Calculated properties

With MACE-MPA-0 (machine-learned potential), we obtain for KLaHf2Se6 (P4/mmm) (remark: without LO-TO splitting) a highest phonon wavenumber at q = 0 (without LO–TO splitting) of 234 1/cm.
Calculations on In3Al2Sb5 (C2) with PBE+D3(BJ) yield a harmonic mean of the directional hole effective masses of 0.065 m₀.
Experiment gives Ag (Fm-3m) a volume of 17.05 Å³/atom (293 K, diffraction). Calculations on 3C-elemental silver with EAM (force field) yield a mean atomic volume of 17.1 A^3/atom.
With PW91, we obtain for potassium tetrafluoropalladate(II) (I4/mmm) a mean atomic volume of 17.8 A^3/atom.
With PBEsol, we obtain for WMo2 (P-3m1) (+3% uniaxial strain along [0001], other dimensions held) a frequency of the lowest Γ-point optical mode (negative values denote imaginary frequencies) of 177.8 1/cm.
Calculations on In3Al2GaP3As3 (Cm) (-2% uniaxial strain along [001]) with PET-OMat-S (machine-learned potential) yield a mean atomic volume of 24.7 A^3/atom.
Calculations on TaWCo6 (P4/mmm) (+1.6% biaxial strain in the (001) plane, other dimensions held) with EAM (force field) yield a strain energy Es of 8.088 meV atom⁻¹ and a mean biaxial stress (tension positive) of 6.375 GPa.
With PBEsol, we obtain for a 2D form of magnesium indium selenide a CBM depth below vacuum of 4.54 eV.